| formula | symmetry | system | method | remark | result | experiment |
|---|---|---|---|---|---|---|
| BaZrIrAl | F-43m | - | GGA-PBEsol | - | volume 20.0 Å³/atom | - |
| AsSb | P6$_3$/mmc | - | vdW-DF3-opt1 | doubtful: it includes the strain energy of another functional's geometry | energy relative to the C2/m structure 121.5 meV/atom | - |
| Co3Zn2B2 | Cmmm | spins alternating (100) planes | HSE | - | computed band gap 0.00 eV | - |
| YCuZnAl2 | I4mm | - | OFR2 | - | density of states within about 0.2 eV of the Fermi level 0.368 states/eV per atom | - |
| Y$_6$Sc$_2$O | Fm$\bar{3}$m | - | MACE-MPA-0 (machine-learned potential) | - | energy of formation -0.64 eV/atom | - |
| LaNiAl | P-62m | +2.4% biaxial strain in the (0001) plane | GGA-PBEsol | - | volume 19.7 Å³/atom | - |
| AuS$_2$Cl | C222$_1$ | [100] axis strained uniaxially by -1% | DD-r2SCANH | doubtful: the k-points may have missed a band edge, or a crossing of bands | computed band gap 1.94 eV | - |
| Ca$_2$TiSe$_4$ | Cmmm | - | SevenNet-l3i5 (machine-learned potential) | - | shear modulus (Hill average) 20.07 GPa; Young's modulus (Hill average) 51.10 GPa; Poisson's ratio (Hill average) 0.273; longitudinal speed of sound in a polycrystal 4.127 km/s; transverse speed of sound in a polycrystal 2.306 km/s; elastic Debye temperature 252.0 K | - |
| Y2Ni8SiGe | Immm | +2% biaxial strain in the (001) plane, other dimensions held | PET-MAD-S 1.6 (machine-learned potential) | - | energy relative to the unstrained cell 11.56 meV/atom; mean in-plane stress, positive in tension 6.568 GPa | - |
| In$_3$Ga$_4$P$_4$As$_3$ | R3m | - | GGA-PBEsol | doubtful: the gap is so narrow that the bands may be crossed or inverted | computed smallest direct gap 0.076 eV | - |
| Ru$_3$Pd$_3$Al$_5$Sn | Cmm2 | +0.5% equibiaxial strain in (001) | r²SCAN | - | lattice constant a 4.381 Å; lattice constant b 13.15 Å; lattice constant c 5.975 Å; density 8.452 g/cm³; mean distance to the nearest neighbour 2.593 Å; shortest distance from Al to its first shell of neighbours 2.552 Å | - |
| ferroelectric LiNbO$_3$ | - | - | LDA | doubtful: it includes the strain energy of another functional's geometry | energy of formation -2.93 eV/atom | formation enthalpy -1338 kJ/mol |
| Cd3SnZnSe5 | R3m | - | r²SCAN | - | energy of formation -0.56 eV/atom | - |
| Na$_6$CdSn$_2$ | C2/m | -1% equibiaxial strain in (100) | AM05 | - | computed band gap 0.00 eV | - |
| AgMnAuAsTe4 | I-4 | - | PBEsol+SOC | - | computed band gap 0.00 eV | - |
| ThSi2-type YSi2 | I41/amd | +2.4% biaxial strain in the (001) plane | GGA-PBEsol | - | volume 19.0 Å³/atom | unstrained YSi2 (P6/mmm): volume 17.53 Å³/atom (diffraction) |